We ran DFT-HSE06 on the (102) surface of WO3 (P21/c) (ending in O over O and W, from the bulk band edges) and found that its E_vac − E_VBM is 9.8 eV. When a (100)-oriented ordered CdSnAs1.5P0.5 surface (No. 5) (top layer a half-occupied layer of As, then CdSn, from the bulk band edges) is calculated with DFT-HSE06, the E_vac − E_VBM is 5.2 eV. When a (110)-oriented AlCrSbO6 surface (No. 102) (top layer 3 O, then Al2Cr2Sb2O6, from the bulk band edges) is calculated with DFT-HSE06, the E_vac − E_VBM is 8.1 eV. We ran r2SCAN+rVV10 on a (001)-oriented Cu(NH3)2Br surface (No. 15) (top layer H, then a half-occupied layer of Cu and NH, from the bulk band edges) and found that its E_vac − E_VBM is 3.7 eV. When a (120)-oriented βII-Li2ZnSiO4 surface (top layer Li, then O, Zn, a half-occupied layer of O and LiO, from the bulk band edges) is calculated with DFT-r2SCAN, the E_vac − E_VBM is 6.3 eV. We ran DFT-r2SCAN on the (001) surface of Ca2Fe7O11 (C2/m) (ending in half a plane of O over Fe and O, from the bulk band edges) and found that its E_vac − E_VBM is 4.5 eV. We ran DFT-r2SCAN on the (001) surface of Zn3Mn3O8 (C2/m) (ending in Mn over Zn, from the bulk band edges) and found that its E_vac − E_VBM is 2.5 eV. When a (001)-oriented MgAlCrO4 spinel surface (No. 74) (top layer a half-occupied layer of Al2O4, then Mg, from the bulk band edges) is calculated with r2SCAN+U, the E_vac − E_VBM is 7.4 eV. We ran DFT-r2SCAN on the (01-12) surface of gurimite (Ba3V2O8) (top layer O, then Ba, from the bulk band edges) and found that its E_vac − E_VBM is 6.1 eV. We ran DFT-HSE06 on a (20-1)-oriented C14H16Ag2F6N6O8S2 surface (No. 12) (top layer F, then C, 2 F, 2 O, S, 2 H, OH, O, H, 2 H, CH2 and 3 C, from the bulk band edges) and found that its E_vac − E_VBM is 6.7 eV. When a (110)-oriented monoclinic SiP2O7 surface (No. 14) (top layer O, then a half-occupied layer of O, O, PO, PO, a half-occupied layer of O and O, from the bulk band edges) is calculated with DFT-r2SCAN, the E_vac − E_VBM is 11.1 eV. When a (0001)-oriented 1T-ZrSe2 surface (No. 164) (top layer Se, then Zr, from the bulk band edges) is calculated with DFT-HSE06, the E_vac − E_VBM is 6.1 eV. Measurements on ZrSe2 (P-3m1) find an ionisation energy of 6.12 eV (single crystal, (001) face, photoemission). We ran DFT-HSE06 on the (0001) surface of 1T-TiS2 (P-3m1) (ending in S over Ti, from the bulk band edges) and found that its E_vac − E_VBM is 6.3 eV. We ran DFT-r2SCAN on a (001)-oriented Ba3Ga3N5 surface (No. 15) (top layer a half-occupied layer of Ba, then N, from the bulk band edges) (remark: The ionisation energy lies outside the usual range, so it may be wrong) and found that its E_vac − E_VBM is 1.6 eV. When a (210)-oriented pyrite-type ZnSe2 surface (top layer a half-occupied layer of Zn, then Se, from the bulk band edges) is calculated with DFT-HSE06, the E_vac − E_VBM is 5.7 eV. When a (13-3)-oriented Li2SnS3 surface (No. 15) (top layer Li2SnS3, then Li2SnS3, from the bulk band edges) is calculated with DFT-HSE06, the E_vac − E_VBM is 6.4 eV.